Calculated properties

At the mTASK level, ZrAuAl (F-43m) (+1% biaxial strain in the (001) plane) shows a calculated lowest direct band-gap energy E_dir of 0.984 eV. At the MGGAC level, Rb3Li2I5 (Immm) shows a calculated lowest direct band-gap energy E_dir of 5.272 eV. According to DFT (PBEsol), GeSn3O8 (C2/m) (on the lattice of HfSn3O8) has a calculated lowest direct band-gap energy E_dir of 0.165 eV. At the r2SCAN+D3(BJ) level, TiSnS4 (P-3m1) (+2.25% biaxial strain in the (0001) plane, other dimensions held) shows a calculated lowest direct band-gap energy E_dir of 0.759 eV. At the DD-r2SCANH+SOC level, YAl3N4 (I-42m, no. 121) (at the lattice parameters of YGa3N4) shows a calculated lowest direct band-gap energy E_dir of 4.733 eV. According to DFT (LDA), In2Se5S (P1) (-1% uniaxial strain along [001]) has a calculated lowest direct band-gap energy E_dir of 0.453 eV. According to DSH, zinc-blende ZnTe (biaxial ε∥ = +0.75%, (111) plane) has a calculated lowest direct band-gap energy E_dir of 2.348 eV. In experiments on unstrained ZnTe (F-43m), the band gap is 2.39 eV (2 K). At the DFT (PBEsol) level, PbSn2ZnS4 (Cm, no. 8) (biaxial ε∥ = +1.5%, (100) plane) shows a calculated lowest direct band-gap energy E_dir of 0.872 eV. According to DD-r2SCANH, ordered Ga0.2Al0.8N (I4/m, no. 87) (at 8 gigapascals) has a calculated lowest direct band-gap energy E_dir of 6.229 eV. At the hybrid DFT (HSE06) level, CdSiP2 (I-42d) (+1% biaxial strain in the (100) plane) shows a calculated lowest direct band-gap energy E_dir of 2.080 eV. In experiments on unstrained CdSiP2 (chalcopyrite, I-42d), the smallest direct gap is 2.75 eV (300 K, electroreflectance). According to hybrid DFT (HSE06), RbIrS2 (R-3m) has a calculated lowest direct band-gap energy E_dir of 2.495 eV. At the r2SCANh level, InGa2AlAs4 (Pmm2) (+1.6% biaxial strain in the (001) plane) shows a calculated lowest direct band-gap energy E_dir of 1.266 eV. At the DFT (LDA) level, SnZrCl6 (R-3) shows a calculated lowest direct band-gap energy E_dir of 2.286 eV. At the DFT (PBEsol) level, ordered AlAs0.2Sb0.8 (Imm2, no. 44) (at 2 gigapascals) shows a calculated lowest direct band-gap energy E_dir of 0.827 eV. At the GW (G0W0 from r2SCAN) level, CaCd2Zn2Te5 (R3m, no. 160) shows a calculated lowest direct band-gap energy E_dir of 1.784 eV. At the r2SCAN0 level, GaAl2NP2 (Imm2, no. 44) (at 4.5 gigapascals) shows a calculated lowest direct band-gap energy E_dir of 2.226 eV.